First-principles data

When Co$_3$Zn$_2$Ge [No. 12] is calculated with r²SCAN, the formation energy is -0.02 eV/atom.
When Ba$_2$In$_2$Bi$_5$ [No. 123] is calculated with r2SCAN+rVV10, the shear modulus is 9.2 GPa, the Young's modulus is 25.7 GPa, the Poisson ratio is 0.40, the density is 8.51 g/cm³, the hydrostatic bulk modulus is 42.2 GPa and the universal anisotropy index is 3.7.
We ran r²SCAN on YbAl2Se4 [Cccm] and found that its field gradient Vzz (Yb) is 5.49 ×10²¹ V/m², its field gradient's asymmetry (Yb) is 0.76, its field gradient Vzz (Al) is -0.96 ×10²¹ V/m², its field gradient's asymmetry (Al) is 0.35, its quadrupole coupling size (Al) is 3.41 MHz and its highest NQR line (Al) is 0.999 MHz.
Experiment gives Cr2O3 (corundum, R-3c) a smallest direct gap of 3.2 eV (film, 300 K, UV-Vis-IR absorption). When Cr$_2$O$_3$ [No. 148] is calculated with HSE, the calculated least direct gap is 4.27 eV.